orthorhombic InB6As7 (Fmm2)
functional: GFN1-xTB (tight binding)
remark: without LO-TO splitting
highest phonon wavenumber at q = 0 (without LO–TO splitting): 850 cm^-1

2H-CuInO2 (P6_3/mmc), -2% biaxial strain in the (0001) plane
functional: DFT (PBEsol)
remark: without LO-TO splitting
highest phonon wavenumber at q = 0 (without LO–TO splitting): 718 cm^-1
experiment: unstrained CuInO2 (3-layer polytype, R-3m): highest zone-centre phonon 678 cm⁻¹ (powder, Raman)

trigonal GaAlSeS (P3m1)
functional: MACE-MPA-0+D3(BJ) (machine-learned potential)
remark: without LO-TO splitting
highest phonon wavenumber at q = 0 (without LO–TO splitting): 422 cm^-1

rhombohedral BiMn2SbO6 (R3)
functional: PET-OMat-S (machine-learned potential)
remark: without LO-TO splitting
highest phonon wavenumber at q = 0 (without LO–TO splitting): 512 cm^-1

rhombohedral SrAl2ZrO6 (R32)
functional: SevenNet-0+D3(BJ) (machine-learned potential)
remark: without LO-TO splitting
highest phonon wavenumber at q = 0 (without LO–TO splitting): 804 cm^-1

tetragonal KLaHf2O6 (I-42m)
functional: MACE-MPA-0+D3(BJ) (machine-learned potential)
remark: without LO-TO splitting
highest phonon wavenumber at q = 0 (without LO–TO splitting): 769 cm^-1

monoclinic Ru2Al9 (P2_1/c)
functional: DFT (PBE)
remark: without LO-TO splitting
highest phonon wavenumber at q = 0 (without LO–TO splitting): 428 cm^-1

HfTe3, two-dimensional structure
functional: MACE-MPA-0 (machine-learned potential)
remark: without LO-TO splitting
highest phonon wavenumber at q = 0 (without LO–TO splitting): 167 cm^-1

SrCaZrVO6 (Pmmm)
functional: CHGNet 0.3.0 (machine-learned potential)
remark: without LO-TO splitting
highest phonon wavenumber at q = 0 (without LO–TO splitting): 838 cm^-1

tetragonal Fe2Co5Ni (P4/mmm)
functional: PET-OMat-S (machine-learned potential)
remark: without LO-TO splitting
highest phonon wavenumber at q = 0 (without LO–TO splitting): 274 cm^-1

WS2, two-dimensional structure, +0.75% biaxial strain in its plane
functional: DFT (PBE)
remark: without LO-TO splitting
highest phonon wavenumber at q = 0 (without LO–TO splitting): 424 cm^-1

trigonal ReMoS2Se2 (P3m1)
functional: DFT (LDA)
remark: without LO-TO splitting
highest phonon wavenumber at q = 0 (without LO–TO splitting): 442 cm^-1